DD-RSH-CAM with spin-orbit coupling gives LaCO in C2/m a computed band gap E_g of 5.41 eV. In the lab, In0.75Ga0.25P (P63mc) shows a band gap of 1.6 eV (nanostructure, 10 K, photoluminescence assigned to band-to-band emission). DD-r2SCANH with spin-orbit coupling predicts that In3GaP4 in P-43m has a computed band gap E_g of 1.74 eV. hybrid DFT (HSE06) predicts that Cu2BeGeSe4 in I-42m has a computed band gap E_g of 0.71 eV. r2SCANh gives CuIn3Sb2Te2 in Fmm2 a computed band gap E_g of 0.62 eV. hybrid DFT (HSE06) predicts that ordered CdSn0.5Ge0.5As2 in I-4 has a computed band gap E_g of 0.41 eV. r2SCAN+rVV10 gives AgZn2InTe4 in I-42m a computed band gap E_g of 1.08 eV. hybrid DFT (HSE06) predicts that Ca2P2Se6 in R-3 has a computed band gap E_g of 3.25 eV. hybrid DFT (HSE06) predicts that the lead bismuth selenide Pb2Bi2Se5 in P-3m1 (remark: without spin-orbit coupling) has a computed band gap E_g of 0.74 eV. hybrid DFT (HSE06) gives AcAgOS in P4/nmm a computed band gap E_g of 2.19 eV. hybrid DFT (HSE06) gives the hafnium platinum carbide Hf6PtC4 in Cmcm a computed band gap E_g of 0.00 eV.